Within r2SCAN+rVV10, BaMg2 (P63/mmc) is found to have a volume per atom of 33.4 Å³ per atom. Experimentally, it has a volume of 34.16 Å³/atom (diffraction).
AgV2O6 (P-1) was studied in DFT-HSE06, where its volume per atom equals 14.0 Å³ per atom.
orthorhombic ZnIr2W (Pmmm) was studied in DFT-r2SCAN, where its volume per atom equals 14.4 Å³ per atom.
orthorhombic Ti2Ge3 (Immm) was studied in DFT-r2SCAN, where its volume per atom equals 16.5 Å³ per atom.